Computed values

hexagonal Li3P (P63/mmc), +1% biaxial strain in the (0001) plane by revPBE+D3(BJ) => V/N 13.2 Å³/atom; vs experimental value: unstrained Li3P (P63/mmc): volume = 14.63 Å³/atom (167 K, diffraction)
Pb₂NbTiO₆ (P4/mmm) by PBE => average DOS within approximately ±0.2 eV of the Fermi level 0.248 states/eV per atom
T′-phase Pr₂CuO₄ by MACE-MPA-0 (machine-learned potential) => V/N 14.3 Å³/atom; vs experimental value: volume = 13.69 Å³/atom (diffraction)
ZnLaYO₄ (I4mm) by LDA (remark: doubtful: it includes the strain energy of another functional's geometry) => ΔE_f -2.96 eV per atom
NaLiW₂O₄ (C2/m), uniaxially strained by +4.5% along [010], zero transverse strain by PBEsol => average DOS within approximately ±0.2 eV of the Fermi level 0.162 states/eV per atom, uniaxial stress (+ tensile, − compressive) 15.97 GPa
zinc-blende AlSb, (001) biaxial strain, ε = +0.8% by GW (G0W0 from PBE) => calculated E_g (direct) 2.233 eV; vs experimental value: unstrained AlSb (F-43m): smallest direct gap = 2.27 eV (300 K)
Sr₂TiNbO₆ (P4/mmm), (001) plane strained biaxially by +1.5%, remaining dimensions unchanged by PBEsol => nearest-neighbor distance averaged over all atoms 2.141 Å, min. O–1NN distance 1.968 Å, longest O bond length in the first coordination shell 2.011 Å
TiGe₂O₆ (C2) by PBEsol => V/N 15.1 Å³/atom
Sn₃S₅Se (P3m1), (0001) plane strained biaxially by +1.5%, remaining dimensions unchanged by PBE+D3(BJ) => E_strained − E_unstrained 4.646 meV per atom, mean in-plane stress σ_∥ (positive = tensile) 2.158 GPa
Ti3SiO8 (C2/m), on the lattice of Sn3SiO8 by PBEsol => nearest-neighbor distance averaged over all atoms 1.930 Å, mean bond length between the Ti site and its 6 nearest neighbours 2.033 Å
Pd₂AuHg (Fm3̄m) by LDA => unit-cell parameter a 6.353 Å, density 15.81 g/cm³, nearest-neighbor distance averaged over all atoms 2.751 Å
Na₂Zn₂O₃ (P4₃2₁2), (100) biaxial strain, ε = -1% by LDA => calculated E_gap 1.22 eV
GeHfO₄ (Cmmm) by PBE => unit-cell parameter a 6.564 Å, unit cell dimension b 6.700 Å, lattice parameter c 3.074 Å, density 7.743 g/cm³, nearest-neighbor distance averaged over all atoms 1.959 Å
Mn2AsPS6, sheet by HSE06 => net spin moment 0.80 μ_B/atom
InGaSbAs₃ (P3m1), lattice parameters set to InGaAlAs₃ values by WC => calculated E_gap 0.00 eV
NbWMo2S8 (Imm2), -0.5% biaxial strain in the (010) plane by r2SCAN+D3(BJ) => average DOS within approximately ±0.4 eV of the Fermi level 0.213 states/eV per atom, E_strained − E_unstrained 0.806 meV per atom, mean in-plane stress σ_∥ (positive = tensile) -1.449 GPa
Na₆SbBi (P6̄m2) by PBE => unit-cell parameter a 5.425 Å, lattice parameter c 9.649 Å, density 3.164 g/cm³, nearest-neighbor distance averaged over all atoms 3.157 Å, min. Na–1NN distance 3.132 Å, longest Na bond length in the first coordination shell 3.537 Å
Hf₂SnSiO₈ (I4̄m2), (110) biaxial strain, ε = -1.5% by PET-OMAD-S (machine-learned potential) => E_strained − E_unstrained 5.021 meV per atom, mean in-plane stress σ_∥ (positive = tensile) -4.541 GPa
PtNiGeSi (P2₁) by PBE => unit-cell parameter a 4.946 Å, unit cell dimension b 4.601 Å, lattice parameter c 5.146 Å, density 10.21 g/cm³, nearest-neighbor distance averaged over all atoms 2.425 Å, lattice angle β of the conventional cell 99.96 deg
CdSnO₃ (R32), (0001) biaxial strain, ε = -1.5% by PBE+D3(BJ) (remark: doubtful: the gap is so narrow that the bands may be inverted) => m_h* (harmonic average over directions) 1.554 m_0
ZrSe2 (P42/nmc) by HSE06 => calculated E_g (direct) 1.218 eV; vs experimental value: ZrSe2 (P-3m1): smallest direct gap = 1.61 eV
PI₃ (P6₃) by LDA => stiffness matrix element C13 16.06 GPa, stiffness matrix element C33 34.65 GPa, stiffness matrix element C44 15.72 GPa, Poisson's ratio from the Hill-averaged bulk and shear moduli 0.251
Ni₂CuAl₃ (Pm), (100) biaxial strain, ε = +0.75% by PBEsol => longest Cu bond length in the first coordination shell 2.810 Å, (100) out-of-plane strain -0.986 %
Mg₂LaTaO₆ (R3̄), (0001) biaxial strain, ε = +2% by MACE-MPA-0 (machine-learned potential) => E_strained − E_unstrained 10.28 meV per atom, mean in-plane stress σ_∥ (positive = tensile) 6.088 GPa